Computed values

DFT-HSE06 predicts that Mn2AsCl (P-6m2) has a magnetic moment of 0.00 μB/atom. Stillinger-Weber (force field) gives Cd6 Hg1 Te7 (R3m) (-3% uniaxial strain along [0001]) a strain energy per atom of 5.529 meV per atom and a uniaxial stress (+ tensile, − compressive) of -1.716 GPa. DFT-HSE06 predicts that Al2 Ga1 N6 Sc3 (Pmm2) (on the lattice of Sc3Al2InN6) has a calculated energy gap of 2.10 eV. DFT-PBEsol predicts that Ir1 Mo1 O9 W1 (P4mm) (at 3 GPa) has a ΔV/V of -1.268 %. DFT-PBEsol predicts that CrB-type HfAl (Cmcm) (at 20 GPa) has a V/N of 16.3 Å³/atom. r2SCAN+rVV10 predicts that Co2 I2 O1 Se1 (Pmm2) has an average DOS within approximately ±0.2 eV of the Fermi level of 0.890 states/eV per atom, a spin polarisation near the Fermi level of -12.30 % and a maximum atom-resolved spin moment of 1.712 Bohr magnetons. PET-OMat-S (machine-learned potential) gives Ca1 Pt5 (P6/mmm) (-2% biaxial strain in the (11-20) plane) a V/N of 18.3 Å³/atom. MACE-MPA-0 (machine-learned potential) predicts that NbZrO4 (Pc) has an E_form of -3.00 eV per atom. rev-vdW-DF2 predicts that Bi1 O6 Pb2 V1 (P4/mmm) (at 3 GPa) (remark: not the ground state) has a spin polarisation near the Fermi level of 63.81 % and a maximum atom-resolved spin moment of 0.954 Bohr magnetons. PW91 predicts that an isolated sheet of I1 K1 has an electron affinity χ of 1.85 eV. PBE+U gives Rb2NiP2O7 (Cm) a lattice constant a of 10.11 Å, a b of 5.477 Å, a c-axis lattice parameter of 6.924 Å and a cell angle beta (conventional cell) of 113.3 deg. DFT (LDA) predicts that Ba1 Hf1 O6 Sn1 Sr1 (Pmmm) (+1.6% uniaxial strain along [010], other dimensions held) (remark: doubtful) has a hole effective mass (harmonic mean over directions) of 1.155 m_e. vdW-DF-cx predicts that Ge4 S1 Se3 (Pm) has a CBM effective mass of 0.21 m_e. MACE-MPA-0 (machine-learned potential) gives Al2 Ga1 Lu1 O6 (R3) a compression modulus of 192 GPa. PET-MAD-S 1.6 (machine-learned potential) predicts that As3 Ga2 In2 Sb1 (Pm) has a compression modulus of 54 GPa. DFT-PBEsol predicts that W5Mo2N7 (P-6m2) has a V/N of 10.1 Å³/atom. GLLB-SC predicts that Hf1 S2 (P6_3mc) has a hole effective mass (harmonic mean over directions) of 0.893 m_e. DFT-PBE gives Ba1 Ca1 O6 Ti2 (Amm2) (+2% biaxial strain in the (001) plane) a longest Ba–neighbour distance in the first coordination sphere of 2.977 Å and a (001) out-of-plane strain of -1.145 %. DFT-r2SCAN gives Co1 Ir1 Si2 (Pmn2_1) (on the lattice of IrPtSi2) an average nearest-neighbour interatomic distance of 2.392 Å and a mean distance between the cobalt site and the 10 closest atoms of 2.663 Å. PET-OMat-S (machine-learned potential) predicts that C2 Si1 Ta1 (P3m1) has a shear modulus (VRH average) of 76.74 GPa, an E_Hill of 203.1 GPa, an elastic constant C11 of 332.5 GPa, an elastic constant C12 of 90.58 GPa, an elastic constant C13 of 120.7 GPa and an elastic constant C33 of 406.6 GPa. MEAM (force field) gives Al1 N1 (+2.4% biaxial strain in the (0001) plane) a V/N of 10.6 Å³/atom. When unstrained Al1 N1 (P63mc) is measured, the volume is 10.43 Å³/atom (diffraction). DFT-r2SCAN predicts that Mo1 Nb1 Si6 W1 (Fmm2) (-2.4% biaxial strain in the (001) plane) has a lattice constant a of 4.459 Å, a b of 7.736 Å, a c-axis lattice parameter of 13.80 Å, a calculated density of 7.551 g/cc, an average nearest-neighbour interatomic distance of 2.574 Å and a smallest first-neighbour distance of niobium of 2.574 Å. DFT-PBE gives SrRuO3 (Imma) (+1.5% biaxial strain in the (001) plane, other dimensions held) an average nearest-neighbour interatomic distance of 2.119 Å, a smallest first-neighbour distance of ruthenium of 2.021 Å and a longest Ru–neighbour distance in the first coordination sphere of 2.032 Å. PET-MAD-S 1.6 (machine-learned potential) gives ZrTaN2 (P-6m2) a lowest zone-center optical phonon frequency (negative if imaginary) of 153.6 cm^-1.